| Formula | Space group | Case | Functional | Average volume per atom [Å3/atom] | expt. |
|---|---|---|---|---|---|
| 87R-SiC | R3m | +1.5% uniaxial strain along [1-100] | HSE06 hybrid DFT | 10.4 | unstrained SiC (R3m): volume 10.34 Å³/atom (diffraction) |
| orthorhombic Sn4Pd | Ccce, #68 | biaxially strained by +3% in the (001) plane | r2SCAN meta-GGA | 24.8 | unstrained Sn4Pd (Ccce): volume 23.55 Å³/atom (diffraction) |